DFT results

crystal; space group; case; theory; result; measured
yttrium zirconium beryllium sulfide (Y2ZrBe4S); R-3m; -; r²SCAN; "density ρ 4.23 g/cm3; decomposition energy ΔEd (compound minus competing phases) 9 meV/atom; cohesive energy per atom 4.73 eV atom⁻¹; Fermi-level density of states 0.34 per eV per atom"; -
Fe-Co-Ir compound Fe2Co5Ir; I4/mmm; -; r²SCAN; "maximum atomic magnetic moment μ_max 3.07 μ_B; Js 2.04 T; absolute spin polarisation at the Fermi level 57 %; min(E_non-FM) − EFM 167 meV per magnetic atom"; -
rubidium calcium hydride (Rb2CaH4); I4/mmm; gap: HSE06, wavelength: 589, thickness: 500; an independent-particle absorption spectrum (r2SCAN, shifted to HSE06's gap); "calculated absorption onset offset E_onset − Eg 0.00 eV; variation of the optical absorption onset with polarisation 0.00 eV; absorption coefficient at 589 nm 0.00 per μm; theoretical maximum solar cell efficiency for a film 500 nm thick 0.0 %; n(589 nm) 1.68; birefringence Δn at 589 nm 0.004"; -
terbium magnesium sulfide (Tb2MgS4); C2/m; -; r2SCAN+rVV10; formation energy per atom -2.2 eV atom⁻¹; -
monoclinic GeAs; -; -; r2SCAN+D4; "density ρ 5.07 g/cm3; Fermi-level density of states 0.212 per eV per atom"; density 5.37 g/cm³ (SiAs type, directly measured density)
NaSi2BO6; I-4; -; r²SCAN; "density ρ 2.58 g/cm3; decomposition energy ΔEd (compound minus competing phases) 66 meV/atom; cohesive energy per atom 6.11 eV atom⁻¹"; -
lithium gold phosphide (Li2AuP); P6_3/mmc; -; HSEsol; atomic volume 15 Å³/atom; -
DyB2C2; P4/mbm; -; r²SCAN; "density ρ 6.83 g/cm3; decomposition energy ΔEd (compound minus competing phases) -42 meV/atom; Fermi-level density of states 0.18 per eV per atom"; -
CuCrSe2; R3m; -; r²SCAN; net spin moment 0.0 μB per atom; -
Eu3Ta2O3N4; I4/mmm; -; GGA-PBE; formation energy per atom -1.9 eV atom⁻¹; -
Mn-Al compound Mn3Al2; P4_132; -; r²SCAN; atomic volume 15 Å³/atom; -
ZrSeCl; P-1; -; r2SCAN+rVV10; "density ρ 4.57 g/cm3; decomposition energy ΔEd (compound minus competing phases) 83 meV/atom; cohesive energy per atom 5.08 eV atom⁻¹; Fermi-level density of states 0.54 per eV per atom"; -
Rb2SeBr6; Fm-3m; -; HSE; calculated lowest direct bandgap 2.68 eV; -
NaNiBO3; P2_13; -; r2SCAN+U; "shear modulus μ 31 GPa; modulus of elasticity 80 GPa"; -
barium titanium fluoride (BaTiF5); Imma; -; r²SCAN; calculated lowest direct bandgap 0.88 eV; -
lithium yttrium scandium silicide (Li4YScSi4); P4/mmm; -; GGA-PBE; formation energy per atom -0.4 eV atom⁻¹; -
hafnium fluoride (HfF4); I4/mmm; -; r2SCAN+rVV10; atomic volume 13 Å³/atom; HfF4 (C2/c): volume 11.89 Å³/atom (diffraction)
manganese iron selenide (Mn2Fe2Se5); I-4; -; r²SCAN; "maximum atomic magnetic moment μ_max 3.81 μ_B; Js 0.00 T"; -
cesium sodium thorium fluoride (CsNa3Th2F12); R3; -; r²SCAN; atomic volume 16 Å³/atom; -
Y-Zn-Pb-Bi compound Y2ZnPbBi; P6_3/mmc; -; r²SCAN; formation energy per atom -0.8 eV atom⁻¹; -
Na-Hg-Sn compound Na2HgSn; P6_3/mmc; -; r²SCAN; "density ρ 5.58 g/cm3; decomposition energy ΔEd (compound minus competing phases) -27 meV/atom; cohesive energy per atom 1.76 eV atom⁻¹; Fermi-level density of states 0.08 per eV per atom"; -
calcium mercury fluoride (CaHg2F6); P-62m; -; HSE; calculated band gap 3.6 eV; -
cobalt manganese fluoride (Co3MnF12); P-1; -; r2SCAN+U; "maximum atomic magnetic moment μ_max 3.10 μ_B; Js 0.37 T; min(E_non-FM) − EFM -55 meV per magnetic atom"; -
calcium copper zinc phosphide (Ca2CuZn2P3); P6_3/mmc; -; HSEsol; calculated band gap 0.8 eV; -
Hf3Te2S2Br4; P2/m; -; r2SCAN+rVV10; formation energy per atom -1.4 eV atom⁻¹; -
BeHCl; P21/c; -; r2SCAN+rVV10; formation energy per atom -0.9 eV atom⁻¹; -
Gd-Mg-Cu compound GdMgCu2; Fm-3m; -; GGA-PBE; "density ρ 6.80 g/cm3; decomposition energy ΔEd (compound minus competing phases) 32 meV/atom; cohesive energy per atom 3.24 eV atom⁻¹; Fermi-level density of states 0.84 per eV per atom"; -
VFeBC; Cmcm; -; r²SCAN; "shear modulus μ 193 GPa; modulus of elasticity 472 GPa"; -
MnSeO3; R-3; -; r2SCAN+U; calculated lowest direct bandgap 3.20 eV; -
Dy-Pt-Ga compound DyPt2Ga; Pnma; -; GGA-PBE; formation energy per atom -1.0 eV atom⁻¹; -
NaFeS2; I-42d; -; GGA-PBE; "maximum atomic magnetic moment μ_max 2.96 μ_B; Js 0.00 T; min(E_non-FM) − EFM -452 meV per magnetic atom"; -
RhO(OH); Pmn2_1; -; r²SCAN; calculated band gap 1.3 eV; -